DFT results

Crystal, Space group, Case, experiment, Method, Remark, Result
C3CrSiTi, #156, -, -, WC, doubtful: it includes the strain energy of another functional's geometry, formation energy 0.10 eV per atom
In8IrLa2, #123, -, "a = 4.703, c = 12.36 Å (powder X-ray diffraction of In-flux-grown crystals)", r²SCAN, -, lattice constant a 4.732 Å; lattice constant c 12.43 Å; density 8.286 g/cm³; mean distance to the nearest neighbour 3.080 Å; shortest distance from In to its first shell of neighbours 2.783 Å; longest distance from In to its first shell of neighbours 3.391 Å
Mn2Fe3Co2Pt, C2/m, +3.6% uniaxial strain along [001], -, vdW-DF2, -, density of states within about 0.2 eV of the Fermi level 0.853 states/eV per atom; spin polarisation near the Fermi level 5.01 %; largest spin moment on one atom 2.904 μB
Ge2HgS2Te, #164, -, -, DFT-LDA, -, density of states within about 0.2 eV of the Fermi level 0.207 states/eV per atom
CdHgSeTe, #25, "Pmm2-type order, 67% pairs of dissimilar atoms", -, r²SCAN, -, energy relative to the P-4m2 order 2.903 meV/atom
CdMgSn2Te4, #10, -, -, LAK, doubtful: it includes the strain energy of another functional's geometry, formation energy -0.33 eV per atom
CdTiSeO6, P-31c, -, -, PET-MAD-S 1.6 (machine-learned potential), -, bulk modulus 136 GPa
As2SSe2, #12, -, As2SSe2 (amorphous): refractive index 2.7 (at 1550 nm), rev-vdW-DF2, -, lowest optical phonon at the zone centre (negative if imaginary) 52.57 cm⁻¹; reflectance at 589 nm 53.90 %; refractive index at 589 nm 5.137; extinction coefficient at 589 nm 2.629; refractive index at 193 nm 0.937; extinction coefficient at 193 nm 1.776
Pt2PdNi4, R3m, spins ferromagnetic, -, r²SCAN, -, density of states within about 0.4 eV of the Fermi level 0.895 states/eV per atom; spin polarisation near the Fermi level -60.45 %; largest spin moment on one atom 1.028 μB
Cs3Se4Ta, #121, -, -, GAM, -, mean electronic relative permittivity 3.192; long-wavelength refractive index (mean over directions) 1.787; birefringence (extraordinary less ordinary index) -0.007
AlInBi4Se8, P2/m, "+2% uniaxial strain along [100], other dimensions held", -, PBEsol+D3(BJ), -, density of states within about 0.4 eV of the Fermi level 0.382 states/eV per atom
β1-AlCu3, -, +1% [111] uniaxial strain, -, HSE, -, calculated band gap 0.00 eV
ScNbO4, I41/a, -, -, SCAN+rVV10, -, volume 10.8 Å³ per atom
C2Hf3, #127, lattice fixed to that of Hf3B2, -, r²SCAN, -, calculated band gap 0.00 eV
CoPd5, #155, -1% (0001) biaxial strain, -, r²SCAN, -, "density of states within about 0.2 eV of the Fermi level 1.041 states/eV per atom; spin polarisation near the Fermi level -60.73 %; largest spin moment on one atom 2.369 μB; mean in-plane stress, positive in tension -3.324 GPa"
Hf3Zr2VN6, P3m1, -, -, rSCAN, doubtful: it includes the strain energy of another functional's geometry, formation energy -1.76 eV per atom
In7Pb5, #25, "+2.25% biaxial strain in (001), no Poisson relaxation", -, HSE, doubtful, energy relative to the unstrained cell 7.628 meV/atom
C14H4S12, P21, -, -, GW (G₀W₀@r²SCAN), -, calculated smallest direct gap 3.000 eV
RbPbCl3, R-3c, -, -, DD-RSH-CAM, -, calculated smallest direct gap 4.420 eV
ordered HgSe0.75S0.25, #9, -, -, MVS, -, calculated band gap 1.78 eV
lead tetrafluoride (PbF4), #15, -, -, r²SCAN+D3(BJ), -, electron effective mass 0.36 electron masses
HfNiSi2, #31, -, -, BEEF-vdW, -, formation energy -0.54 eV per atom
sodium oxide (Na2O), #62, -, -, HSE, -, onset of strong absorption (10 per μm) 4.101 eV; reflectance at 589 nm 6.273 %; refractive index at 589 nm 1.668; extinction coefficient at 589 nm 0.000; refractive index at 193 nm 1.740; extinction coefficient at 193 nm 0.452
Li2MgS4Sn, #121, -, -, HSE, -, formation energy -1.15 eV per atom
A15 SnZr3, #223, -, -, DFT-LDA, -, density of states within about 0.2 eV of the Fermi level 1.396 states/eV per atom
Cd8Mg2S6Se3Te, #6, under 4 GPa pressure, -, SevenNet-l3i5+D3(BJ) (machine-learned potential), -, volume 24.9 Å³ per atom
As3BIn4Sb2, #160, +0.5% (11-20) biaxial strain, -, r²SCAN, -, "energy relative to the unstrained cell 0.368 meV/atom; mean in-plane stress, positive in tension 0.525 GPa"
Sb2Sc2Se3Te3, #6, under 4 GPa pressure, -, DFT-LDA, -, calculated smallest direct gap 0.361 eV
Ag2IrMo2Pt3, #25, -2% [001] uniaxial strain, -, r²SCAN, -, "density of states within about 0.2 eV of the Fermi level 0.876 states/eV per atom; energy relative to the unstrained cell 4.687 meV/atom; uniaxial stress, positive in tension -5.091 GPa"
CoNiAs, P-62m, -, -, MACE-MPA-0 (machine-learned potential), -, formation energy -0.17 eV per atom
ordered Sn2.5Si0.5C2, #8, -, -, SevenNet-0 (machine-learned potential), -, lowest optical phonon at the zone centre (negative if imaginary) 45.52 cm⁻¹
AgInTi6, #200, under 1.5 GPa pressure, -, HISS, -, volume 17.0 Å³ per atom